1. spinel CdSc2S4: r2SCAN length of lattice vector a 10.780 Å; vs expt.: a = 10.733 Å (spinel)
2. NaCl-type strontium oxide: revPBE+D3 isotropic modulus of rigidity 57.8 GPa, polycrystalline Young's modulus E 142 GPa, aggregate Poisson's ratio 0.229, elastic constant C11 176 GPa, elastic constant C12 43.1 GPa, elastic constant C13 43.1 GPa; vs expt.: shear modulus = 58.7 GPa, Young's modulus = 143 GPa (cubic, polycrystal, 293 K, isotropic average from single-crystal data), Poisson's ratio = 0.21 (cubic, polycrystal, 293 K), C11 = 160.1 GPa (rock salt, single crystal), C12 = 45 GPa (NaCl type, single crystal, 298 K, adiabatic)
3. Ba2ZnV2O8 (space group P21/c): rev-vdW-DF2 length of lattice vector a 7.890 Å, b 16.143 Å, lattice parameter c 6.178 Å, lattice angle β 90.40 °
4. rocksalt lithium bromide (space group No. 225): RPBE bulk elastic modulus 22 GPa; vs expt.: bulk modulus = 26.3 GPa (4.2 K)